Task: estimate the MACE-MPA-0 (machine-learned potential) result for Ba3La2Y2O9 (space group R3).
Answer: E_f -3.3 eV per atom

Task: estimate the hybrid DFT (HSE06) result for AlF6Sb (space group No. 148) (with the lattice vectors of IrAlF6).
Answer: computed band gap Eg 5.6 eV

Q: What does DFT (r2SCAN) give for I5InK2 (space group No. 5)?
A: The minimum optical phonon frequency ω_min at the Γ point (imaginary modes negative) is 18.81 cm^-1.

Q: What does DFT (r2SCAN) give for C5Mo2Si2Ti (space group No. 160) ((0001) in-plane biaxial strain of -1%) (remark: without LO-TO splitting)?
A: The highest optical phonon frequency at Γ is 793 cm^-1.

Task: estimate the DFT-PBEsol result for Ga2MgN4Sn (space group No. 25).
Answer: effective mass of electrons 0.11 mₑ

Task: estimate the DFT (r2SCAN) result for MgCu2SiSe4 (space group Pmn21).
Answer: static dielectric constant 9

Q: What does revTPSS give for AlAuLaPt (space group No. 160)?
A: The computed band gap Eg is 0.0 eV.

Q: What does DFT (r2SCAN) give for K3In2I5 (space group C2/m)?
A: The maximum zone-centre vibrational frequency of the computational cell is 117.8 cm^-1.

When Pt2Si (I4/mmm) is measured, the volume is 15.49 Å³/atom (diffraction).
Q: What does DFT-PBEsol give for diplatinum silicide (Pt2Si) (space group No. 189)?
A: The cell volume per atom is 14 Å³/atom.

Q: What does HISS give for Cd3Se3TeZn (space group No. 6)?
A: The cell volume per atom is 28 Å³/atom.

Q: What does DFT-PBEsol give for GaN3Sc2 (space group No. 139) ((001) in-plane biaxial strain of -1%)?
A: The minimum optical phonon frequency ω_min at the Γ point (imaginary modes negative) is 102.7 cm^-1.

Q: What does DFT (LDA) give for LiO3Ru (space group No. 47) (with the lattice vectors of RuAgO3)?
A: The near-Fermi-level density of states (DOS, window half-width ≈ 0.2 eV) is 0.733 states/eV per atom.